Computed values

formula & symmetry & case & experiment & functional & remark & result \\
\hline
hexagonal close-packed zirconium & - & at 1.5 GPa & - & DFT (r2SCAN) & - & DOS near E_F (about ±0.2 eV) 0.826 states/eV per atom; ⟨v_F⟩ 3.833 10⁵ m/s \\
Mo (molybdenum) & - & +1% uniaxial strain along [111] & Mo (Im-3m): product of resistivity and mean free path = 6.2 10⁻¹⁶ Ω m² (film, 295 K, by Fuchs' model, Fuchs-Sondheimer fit of resistivity against thickness); unstrained Mo (Im-3m): plasma energy = 7.5 eV, plasma energy = 5.78 eV (from infrared Drude fit, optical) & DFT (PBEsol) & - & DOS near E_F (about ±0.2 eV) 0.615 states/eV per atom; ⟨v_F⟩ 8.074 10⁵ m/s; direction-averaged ω_p 8.769 eV; Drude ħω_p (ab-plane component) 8.752 eV; c-axis unscreened plasma energy 8.803 eV; mean ρ_0 × λ over crystal directions 5.937 10⁻¹⁶ Ω m² \\
α-scandium & - & - & - & DFT (r2SCAN) & - & DOS near E_F (about ±0.2 eV) 1.946 states/eV per atom; ⟨v_F⟩ 2.309 10⁵ m/s \\
ScAuGe & P63mc & +1% biaxial strain in the (0001) plane, other dimensions held & - & DFT (PBEsol) & doubtful & DOS near E_F (about ±0.2 eV) 0.185 states/eV per atom \\
SrCuP & P63/mmc & - & - & DFT (r2SCAN) & - & DOS near E_F (about ±0.2 eV) 0.067 states/eV per atom \\
TaMoN2 & Pmm2 & - & - & DFT (LDA) & - & DOS near E_F (about ±0.2 eV) 0.385 states/eV per atom; ⟨v_F⟩ 4.419 10⁵ m/s \\
Cu3Au-type Pt3Sn & - & - & - & DFT (LDA) & - & DOS near E_F (about ±0.2 eV) 0.297 states/eV per atom; ⟨v_F⟩ 3.096 10⁵ m/s \\
hcp magnesium & - & -1.5% biaxial strain in the (0001) plane & - & DFT (PBE) & - & DOS near E_F (about ±0.2 eV) 0.424 states/eV per atom; ⟨v_F⟩ 9.516 10⁵ m/s; direction-averaged ω_p 7.778 eV; Drude ħω_p (ab-plane component) 7.427 eV; c-axis unscreened plasma energy 8.437 eV; mean ρ_0 × λ over crystal directions 9.462 10⁻¹⁶ Ω m² \\
Ta & Im-3m & - & plasma energy = 7.2 eV (295 K, Drude fit) & DFT (PBEsol) & - & DOS near E_F (about ±0.2 eV) 1.304 states/eV per atom; ⟨v_F⟩ 6.130 10⁵ m/s; direction-averaged ω_p 9.081 eV; mean ρ_0 × λ over crystal directions 4.131 10⁻¹⁶ Ω m² \\
B32 NaIn & - & - & - & DFT (PBEsol) & - & DOS near E_F (about ±0.2 eV) 0.233 states/eV per atom; ⟨v_F⟩ 7.455 10⁵ m/s; direction-averaged ω_p 3.698 eV; mean ρ_0 × λ over crystal directions 29.02 10⁻¹⁶ Ω m² \\
fcc La & Fm-3m & +2% biaxial strain in the (001) plane & - & DFT (r2SCAN) & - & DOS near E_F (about ±0.2 eV) 1.837 states/eV per atom; ⟨v_F⟩ 4.217 10⁵ m/s; direction-averaged ω_p 5.321 eV; Drude ħω_p (ab-plane component) 5.332 eV; c-axis unscreened plasma energy 5.299 eV; mean ρ_0 × λ over crystal directions 8.144 10⁻¹⁶ Ω m² \\
NbC (niobium carbide) & P63/mmc & on the lattice of NbN & - & WC & - & DOS near E_F (about ±0.2 eV) 0.529 states/eV per atom \\
B2 WMo & Pm-3m & - & - & DFT (LDA) & - & DOS near E_F (about ±0.2 eV) 0.524 states/eV per atom; ⟨v_F⟩ 6.560 10⁵ m/s; Voigt–Reuss–Hill shear modulus 146.7 GPa; Young's modulus (Voigt–Reuss–Hill average) 380.9 GPa; c11 546.1 GPa; c12 199.3 GPa \\
Li2CuSn & F-43m & - & - & DFT (PBEsol) & - & DOS near E_F (about ±0.2 eV) 0.254 states/eV per atom; ⟨v_F⟩ 10.06 10⁵ m/s; Voigt–Reuss–Hill shear modulus 37.12 GPa; Young's modulus (Voigt–Reuss–Hill average) 92.09 GPa; c11 83.41 GPa; c12 47.02 GPa \\
HfCu2In & Fm-3m & - & - & DFT (r2SCAN) & - & DOS near E_F (about ±0.2 eV) 0.295 states/eV per atom; ⟨v_F⟩ 7.888 10⁵ m/s \\
TaMo & P4/nmm & - & - & DFT (PBE) & - & DOS near E_F (about ±0.2 eV) 0.599 states/eV per atom; ⟨v_F⟩ 7.126 10⁵ m/s \\